* GdPt [Pnma]: DFT-PBE volume per atom 23.0 Å³/atom; vs measured: volume 22.25 Å³/atom (diffraction)
* InCl3 [C2/m]: DFT-PBEsol volume per atom 28.8 Å³/atom
* alpha-Gd: revPBE volume per atom 34.9 Å³/atom; vs measured: volume 33.10 Å³/atom (diffraction)
* monoclinic WO2: RPBE volume per atom 11.5 Å³/atom; vs measured: volume 11.09 Å³/atom (diffraction)
* Li(H2SeO3)(HSeO3) [Pc]: PBE0 volume per atom 11.5 Å³/atom; vs measured: volume 10.82 Å³/atom (diffraction)
* Gd5Si3 [P63/mcm]: r2SCAN+rVV10 volume per atom 25.2 Å³/atom; vs measured: volume 25.19 Å³/atom (diffraction)
* Lu2O3 [Ia-3]: DFT (LDA) volume per atom 13.3 Å³/atom; vs measured: volume 14.04 Å³/atom (diffraction)
* CsCl-type GdRh: DFT-HSE06 volume per atom 20.7 Å³/atom; vs measured: volume 20.27 Å³/atom (diffraction)
* β-PbO2 [P42/mnm]: HSE06+D3 volume per atom 13.6 Å³/atom; vs measured: volume 13.88 Å³/atom (diffraction)
* CrF3 [R-3c]: PBE0 volume per atom 12.4 Å³/atom
* α-MnS: DFT-PBE volume per atom 16.9 Å³/atom; vs measured: volume 17.82 Å³/atom (diffraction)
* Heusler Co2MnSi [Fm-3m]: r2SCAN+rVV10 volume per atom 10.8 Å³/atom; vs measured: volume 11.09 Å³/atom (diffraction)